Computed values

Al3NiRu (#107) by GGA-PBEsol → V/N 13.0 Å^3/atom
copper(II) oxide (CuO) (#186) by MACE-MPA-0 (machine-learned potential) (remark: doubtful: it relaxed to a cell whose proportions differ from the given one's by over 8%) → V/N 11.5 Å^3/atom; vs experiment: CuO (C2/c): volume 9.85 Å³/atom (diffraction)
Sb2S3 (C2/m) by SevenNet-0+D3(BJ) (machine-learned potential) → V/N 23.1 Å^3/atom; vs experiment: Sb2S3 (Pnma): volume 24.22 Å³/atom (128 K, diffraction)
Ge2NbSe2Ta3 (#5) by PET-MAD-S 1.6 (machine-learned potential) → V/N 17.5 Å^3/atom
In2GaAlSbAs3 (Cm) by vdW-DF-C09 → V/N 27.5 Å^3/atom
NiPd (#12) by GGA-PBE → V/N 13.3 Å^3/atom
GaLuO3 (#161) by GGA-PBEsol → V/N 11.3 Å^3/atom
LuScTaNbO8 (P2) by GGA-PBE → V/N 12.3 Å^3/atom
AlB2-type TaB2 (P6/mmm) by PET-MAD-S 1.6 (machine-learned potential) → V/N 9.1 Å^3/atom; vs experiment: volume 8.93 Å³/atom (diffraction)
AlAsGaP (#26) by GGA-PBEsol → V/N 21.5 Å^3/atom
diamond-cubic Ge (Fd-3m) by LDA → V/N 21.8 Å^3/atom; vs experiment: volume 22.63 Å³/atom (298 K, diffraction)
C5Si4Sn (#8) by PET-MAD-S 1.6+D3(BJ) (machine-learned potential) → V/N 11.4 Å^3/atom
ScAl2InO6 (Cm) by SCAN → V/N 11.0 Å^3/atom
AsIn2N (#160) by GGA-PBEsol → V/N 21.2 Å^3/atom
Ge3Si (#186) by LDA → V/N 21.5 Å^3/atom
diamond (carbon) by RPBE → V/N 5.8 Å^3/atom; vs experiment: volume 5.67 Å³/atom (313 K, diffraction)
silicon (Si) by SevenNet-l3i5 (machine-learned potential) → V/N 20.4 Å^3/atom; vs experiment: volume 20.02 Å³/atom (300 K, diffraction)
CoFe (#166) by PET-OMat-S (machine-learned potential) → V/N 11.3 Å^3/atom; vs experiment: CoFe (Pm-3m): volume 11.66 Å³/atom (diffraction)
1T-tin(IV) selenide by rev-vdW-DF2 → V/N 26.3 Å^3/atom; vs experiment: volume 25.74 Å³/atom (diffraction)
yttrium(III) oxide (Y2O3) (#60) by r²SCAN → V/N 14.1 Å^3/atom; vs experiment: Y2O3 (Ia-3): volume 14.87 Å³/atom (diffraction)
AlGaKNaTe4 (#23) by PET-OMAD-S+D3(BJ) (machine-learned potential) → V/N 27.1 Å^3/atom
wurtzite mercuric sulfide by Stillinger-Weber (force field) → V/N 25.1 Å^3/atom; vs experiment: HgS (F-43m): volume 25.05 Å³/atom (diffraction)
zircon-type yttrium orthophosphate by SevenNet-l3i5 (machine-learned potential) → V/N 12.3 Å^3/atom; vs experiment: volume 11.87 Å³/atom (diffraction)
Be2S2Se3TeZn4 (#8) by GGA-PBEsol → V/N 20.3 Å^3/atom